Simulation summary

| crystal | symmetry | system | theory | remark | result | measured |
|---|---|---|---|---|---|---|
| BeTi | Pm$\bar{3}$m, cubic | - | r²SCAN+rVV10 | - | volume 12.5 Å³ per atom | - |
| +0.44% strained SiC with P doping of 1.2 × 10¹⁶ cm⁻³ | - | - | effective-mass theory with HSE06 parameters and dopant level | the next with an even envelope | splitting to the next level 31.8 meV | - |
| K$_2$SiCl$_6$ | Fm$\bar{3}$m, cubic | - | evGW0 from r²SCAN | - | least direct gap by evGW0 6.51 eV | - |
| Si: the Si(001) surface with 1 Ge and 3 H added, structure 90e324 | - | - | Our DFT code (PBEsol) | - | energy from the start -0.16 eV | - |
| AlTl$_2$TeI$_3$ | P2$_1$, monoclinic | - | HSE06 | - | calculated band gap 2.07 eV | - |
| CsSb$_4$O$_6$Cl | P6/mmm, hexagonal | - | HSE06+D3 | - | calculated band gap 3.93 eV | - |
| cubic perovskite PaRbO$_3$ | - | (1 0 0) face, another cut of the same face | r2SCAN | may be polar | surface energy 1.37 J/m² | - |
| B2 MnV | - | (1 1 0) face | r2SCAN | - | work function 4.51 eV | - |
| V$_4$BaK$_2$N$_8$ | P4mm, tetragonal | - | r2SCAN | - | formation energy -0.97 eV per atom | - |
| α-GeTe | - | - | r2SCAN | - | density 5.94 g/cm³; energy above competing phases 36 meV/atom; cohesive energy 3.10 eV/atom | density = 6.19 g/cm³ (298 K), cohesive energy = 589 kJ/mol (heats of formation) |
| Ga$_3$Ni$_2$ | P$\bar{3}$m1, trigonal | - | r2SCAN | - | shear modulus 77 GPa; Young's modulus 196 GPa | - |
| TmRhSi3 | Cmmm | - | r2SCAN | - | volume 17.2 Å³ per atom | - |
| Th$_3$S$_2$ | I4/mmm, tetragonal | - | PBE | - | net magnetic moment 0.00 μB per atom | - |
| BiTlF$_4$ | P4/mmm, tetragonal | element: F, temperature: 800, vacancies: 0 | PET-MAD, by classical dynamics | - | log10 of F's tracer diffusion coefficient (or its upper limit) at 800 K in the perfect crystal, in dynamics under a universal potential -4.88 cm²/s; log10 of F's ionic conductivity (or its upper limit) at 800 K in the perfect crystal, in dynamics under a universal potential 0.03 S/cm; activation energy of F's diffusion in the perfect crystal, in dynamics under a universal potential 0.19 eV | - |
| 20 µm of 3C-BN, doped to 6e15 cm⁻³ | - | - | VASP (PBE) | - | breakdown voltage 4960 V; electrons' drift velocity at breakdown 1.60 10⁷ cm/s; holes' ionisation threshold 6.45 eV | - |
| Ba4Ac2Al9 | R-3m | - | r2SCAN | - | calculated band gap 0.00 eV | - |
| CsCl-type RuSi | Pm-3m | (210) surface | PBE | - | surface energy 1.90 J/m² | - |
| Pb2O(SeO4) | C2/m | - | r2SCAN | - | density 7.15 g/cm³; energy above competing phases -15 meV/atom; cohesive energy 3.89 eV/atom | - |
| SnZnF$_6$ | Pn$\bar{3}$, cubic | ion: Mn2+ | a hybrid's calculation of manganese's light (HSE06 ΔSCF on r²SCAN+U's structure, scaled to measurement) | - | energy of Mn²⁺'s emission 2.35 eV | - |
| La$_2$O$_2$ICl | P4mm, tetragonal | - | r2SCAN | - | formation energy -3.27 eV per atom | - |
| BiSnI | P3m1 | no spin | r²SCAN+rVV10 | - | formation energy -0.11 eV per atom | - |
| NbWSeS3 | Pm | - | optB86b-vdW | - | formation energy -0.94 eV per atom | - |
| SrSc4TiRu4 | P4/nmm | - | r2SCAN | - | volume 22.0 Å³ per atom | - |
| SrBrCl | Pnma, orthorhombic | - | r²SCAN+rVV10 | - | net magnetic moment 0.00 μB per atom | - |
| Au$_4$Ag$_3$Pd$_2$ | Cm, monoclinic | - | r²SCAN+rVV10 | - | volume 16.5 Å³ per atom | - |
| C_B(1,1) C_N(0,0) C_N(1,0) O_N(0,-1) center in hBN under (+3, +3)% strain | - | - | ΔSCF with r²SCAN (spin-purified singlet) | - | zero-phonon line 2.766 eV | - |
| Au$_2$Np | P6/mmm, hexagonal | (10$\bar{1}$1) face | RPBE | - | adsorption energy of H by RPBE 0.02 eV; adsorption energy of CO by RPBE -0.54 eV; adsorption energy of H less that of CO by RPBE 0.56 eV | - |
| CaHF$_{13}$As$_2$ | P2$_1$/c, monoclinic | - | r2SCAN | - | net magnetic moment 0.00 μB per atom | - |
| Ni$_6$Ge$_2$Si | P$\bar{6}$2m, hexagonal | (11$\bar{2}$1) face | PET-MAD, on a structure that it relaxed and DFT didn't | - | adsorption energy of H by a learned potential, which relaxed the structure -0.85 eV; adsorption energy of CH3 by a learned potential, which relaxed the structure 0.07 eV; adsorption energy of H less that of CH3 by a learned potential, which relaxed the structure -0.91 eV | - |
| LaNiSb2 | P4/nmm | - | r²SCAN+rVV10 | - | volume 24.3 Å³ per atom | - |
| F at a three-coordinated site adjacent to Ge in ZrO$_2$ (Δμ(O) = −3 eV) | - | - | VASP (PBEsol, Makov-Payne) | - | optical depth of the first electron 2.36 eV; binding energy 0.0953 eV | - |
| CeN$_2$H$_2$ | P$\bar{1}$, triclinic | non-spin-polarized | r²SCAN+rVV10 | - | density 5.49 g/cm³; cohesive energy 4.65 eV/atom | - |